First-principles data

| crystal | space group | system | functional | remark | result | measured |
|---|---|---|---|---|---|---|
| Ag$_{3}$LiNaKP$_{2}$ | R3m | - | DFT (r2SCAN) | - | median optical transition energy 2.806 eV | - |
| HfMo2C2 | R-3m | - | MACE-MPA-0 (machine-learned potential) | - | bulk modulus 260 GPa | - |
| YNiAl3 | Pnma | +1.5% uniaxial strain along [010], other dimensions held | DFT (r2SCAN) | - | average DOS within approximately ±0.4 eV of the Fermi level 0.420 states/eV per atom; strain energy per atom 2.362 meV atom⁻¹; uniaxial stress σ (positive in tension) 2.873 GPa | - |
| CuPd$_{3}$Mg$_{4}$ | Pmmm | - | optPBE-vdW | - | computed band gap 0.00 eV | - |
| defect chalcopyrite mercury thiogallate | - | - | PBEsol+D3(BJ) | - | V/N 21.1 A^3/atom | volume 22.21 Å³/atom (diffraction) |
| SnGe$_{2}$STe$_{2}$ | P-3m1 | - | DFT (r2SCAN) | - | average DOS within approximately ±0.2 eV of the Fermi level 0.034 states/eV per atom | - |
| FeTi$_{2}$F$_{9}$ | P-3m1 | - | DFT (PBEsol) | - | heat of formation -3.04 eV per atom | - |
| La$_{2}$AsN | R-3m | - | MACE-MPA-0+D3(BJ) (machine-learned potential) | - | V/N 22.7 A^3/atom | - |
| ZrICl | P1 | Cm order | rVV10 | - | configurational energy (C2/m ordering taken as zero) 37.32 meV atom⁻¹ | - |
| Ba3Nb2TiO9 | P-3m1 | - | DFT (PBEsol) | - | heat of formation -3.11 eV per atom | - |
| C$_{7}$H$_{4}$I$_{2}$Se | P2$_{1}$/m | - | r2SCAN+D3(BJ) | - | V/N 15.8 A^3/atom | - |
| Ca2ZrSnO6 | Pm | - | DFT (PBEsol) | - | heat of formation -2.76 eV per atom | - |
| TiAg$_{2}$N$_{2}$ | P-3m1 | - | hybrid DFT (HSE06) | - | average DOS within approximately ±0.2 eV of the Fermi level 0.152 states/eV per atom | - |
| Au$_{2}$Mg$_{2}$Ca$_{3}$P$_{4}$ | P-3m1 | - | DFT (PBEsol) | without LO-TO splitting | highest phonon wavenumber at q = 0 (without LO–TO splitting) 324 cm-1 | - |
| ordered LaAgAl$_{0.5}$In$_{0.5}$Ga$_{2}$ | Pmm2 | - | hybrid DFT (HSE06) | - | lowest q = 0 optical phonon frequency ν$_{opt}$ (minus sign if imaginary) 50.66 cm-1 | - |
| In$_{2}$Au$_{3}$Ag$_{3}$ | C2 | +2% biaxial strain in the (001) plane | MACE-MPA-0 (machine-learned potential) | - | strain energy per atom 4.230 meV atom⁻¹; half-trace of the in-plane stress tensor (compression negative) 1.794 GPa | - |